First-principles data

Calculations on ScAlO₃ in R32, No. 155 with DFT-LDA (remark: doubtful: it includes the strain energy of another functional's geometry) yield an enthalpy of formation of -3.56 eV/atom. Calculations on Ge₂SiN₄ in Cc, No. 9 with GGA-PBEsol (remark: doubtful) yield a hole eff. mass (directional harmonic avg.) of 1.287 m_0. Calculations on V₂SiN₂S₂ in P6̄m2, No. 187 ((0001) in-plane biaxial strain of -2.4%) with MACE-MPA-0 (machine-learned potential) (remark: without LO-TO splitting) yield an ω_max(Γ) of 831 1/cm. With r²SCAN, we obtain for Na₂MnP₂O₈ in P4bm, No. 100 a max. atomic spin moment ms of 2.530 μ_B. With HSEsol, we obtain for a sheet of Cu2MoS4 an E_vac − E_CBM of 4.36 eV. Calculations on KRu4O8 in I4/m (+0.5% uniaxial strain along [001]) with GGA-PBE yield a strain averaged over the two transverse directions of -0.164 %. Calculations on TiSi₃C₄ in P4̄m2, No. 115 with HSE yield a computed lowest direct bandgap of 2.234 eV. When LiNbO3 (R3c) is measured, the bulk modulus is 112 GPa. With DFT-LDA, we obtain for LiNbO₃ in P4/mbm, No. 127 a bulk modulus K of 166 GPa. Calculations on VWC₂ in Pmm2, No. 25 (constrained to the TaWC₂ lattice) with r²SCAN yield an avg. NN distance rNN of 2.226 angstrom and a ⟨dNN⟩ (V site, 6-fold coordination) of 2.237 angstrom. Calculations on an ultrathin sheet of TiSTe (+2% equibiaxial in-plane strain) with r²SCAN (remark: doubtful) yield an E_vac − E_VBM of 5.06 eV. Calculations on SnCuO₂ in Pm, No. 6 with PBE+D3(BJ) yield a volume of 14.1 Å3/atom. Calculations on CaZr₄O₈ in R3̄m, No. 166 with SevenNet-0 (machine-learned potential) yield a Hill-averaged shear modulus GH of 28.30 GPa, a VRH-averaged elastic modulus E of 73.73 GPa, an elastic modulus C11 of 153.7 GPa, an elastic modulus C12 of 60.92 GPa, an elastic modulus C13 of 32.09 GPa and an elastic modulus C33 of 65.60 GPa. Calculations on NbTi₂MoN₄ in P4/mmm, No. 123 with GGA-PBEsol yield a density of states within about 0.2 eV of the Fermi energy of 0.531 states/eV per atom. With r²SCAN, we obtain for stannite Cu₂ZnGeS₄ (remark: doubtful: it includes the strain energy of another functional's geometry) an enthalpy of formation of -0.57 eV/atom. With GGA-PBE, we obtain for CaZrRh₆Si₄ in P6/mmm, No. 191 (remark: doubtful) a density of states within about 0.4 eV of the Fermi energy of 0.373 states/eV per atom. Measurements on CaZrO3 (Pm-3m) find a volume of 12.99 Å³/atom (diffraction). With rigid-ion Morse (force field), we obtain for CaZrO₃ in P3m1, No. 156 a volume of 12.9 Å3/atom. In experiments on FeGe (cubic B20, P213), the saturation moment per atom is 0.5 μB. Calculations on hexagonal FeGe in P6/mmm with optB88-vdW yield a magnetic moment of 0.67 μ_B/atom. With revPBE, we obtain for TiW₂ in Cmmm, No. 65 ((001) in-plane biaxial strain of +1.5%) a volume of 16.5 Å3/atom. With GGA-PBEsol, we obtain for VF₂ in P4₂/mnm, No. 136 ((001) in-plane biaxial strain of +0.5%) a magnetic moment of 1.00 μ_B/atom. With GGA-PBEsol, we obtain for SrBaRu2O6 in Fm-3m (remark: doubtful) a max. atomic spin moment ms of 0.976 μ_B. Calculations on Y₃Pt₂Ga₉ in Immm, No. 71 ((100) in-plane biaxial strain of +1%) with GGA-PBE yield a density of states within about 0.4 eV of the Fermi energy of 0.339 states/eV per atom, an energy relative to the unstrained structure of 1.736 meV atom⁻¹ and a ⟨σ∥⟩ (tension positive) of 1.620 GPa. Calculations on ZrGe₃Si₂N₈ in Pm, No. 6 with MACE-MPA-0 (machine-learned potential) yield an enthalpy of formation of -0.58 eV/atom. Calculations on LaAgPb₅ in P4/mmm, No. 123 ((001) in-plane biaxial strain of -0.75%) with GGA-PBE (remark: doubtful) yield an energy relative to the unstrained structure of 0.539 meV atom⁻¹. With GGA-PBE, we obtain for rock-salt InP in Fm3̄m, No. 225 a density of states within about 0.2 eV of the Fermi energy of 0.525 states/eV per atom and an average vF of 7.166 10⁵ m/s.